First-principles data

* famatinite Cu3SbS4 [I-42m], at 4 GPa: DFT-r2SCAN mean atomic volume 18.5 Å³ per atom [measured: Cu3SbS4 (I-42m) at ambient pressure: volume = 19.49 Å³/atom (diffraction)]
* chalcopyrite AgGaS2 [I-42d]: DFT-PBE mean atomic volume 22.4 Å³ per atom [measured: volume = 21.30 Å³/atom (diffraction)]
* B2 CoAl [Pm-3m], -1.5% biaxial strain in the (001) plane: DFT-PBEsol mean atomic volume 11.1 Å³ per atom
* marcasite-type osmium diphosphide [Pnnm]: DFT (LDA) mean atomic volume 14.4 Å³ per atom [measured: volume = 14.45 Å³/atom (120 K, diffraction)]
* MgZnSe2 [P3m1]: DFT-PBEsol mean atomic volume 24.3 Å³ per atom
* Cs2AuSbCl6 [Fm-3m]: optB88-vdW mean atomic volume 31.0 Å³ per atom
* K2NiF4-type K2MgF4: DFT-r2SCAN mean atomic volume 14.6 Å³ per atom
* fcc iridium, biaxially strained by +3% in the (001) plane: optB86b-vdW mean atomic volume 14.9 Å³ per atom [measured: unstrained Ir (Fm-3m): volume = 14.15 Å³/atom (diffraction)]
* rock-salt rubidium bromide: rSCAN mean atomic volume 41.3 Å³ per atom [measured: volume = 40.65 Å³/atom (diffraction)]
* antifluorite lithium selenide, under 2 GPa: PET-OMat-S+D3(BJ) (machine-learned potential) mean atomic volume 15.9 Å³ per atom [measured: Li2Se (Fm-3m) at ambient pressure: volume = 18.05 Å³/atom (diffraction)]
* O3-NaRhO2: DFT-PBEsol mean atomic volume 10.8 Å³ per atom [measured: volume = 10.75 Å³/atom (diffraction)]
* AlB2-type zirconium diboride, uniaxial strain ε = -0.8% along [11-20]: DFT-r2SCAN mean atomic volume 10.2 Å³ per atom [measured: unstrained ZrB2 (P6/mmm): volume = 10.18 Å³/atom (diffraction)]
* zinc-blende CdSe [F-43m]: DFT-PBE mean atomic volume 30.2 Å³ per atom [measured: CdSe (P63mc): volume = 28.05 Å³/atom (diffraction)]
* rock-salt CaO [Fm-3m], -1.6% uniaxial strain along [111]: rigid-ion Morse (force field) mean atomic volume 13.5 Å³ per atom [measured: unstrained CaO (Fm-3m): volume = 13.92 Å³/atom (300 K, diffraction)]
* AlWCAs [P3m1]: DFT-PBEsol mean atomic volume 15.8 Å³ per atom
* B2 RhIn: PET-OMAD-S (machine-learned potential) mean atomic volume 16.2 Å³ per atom [measured: volume = 16.32 Å³/atom (diffraction)]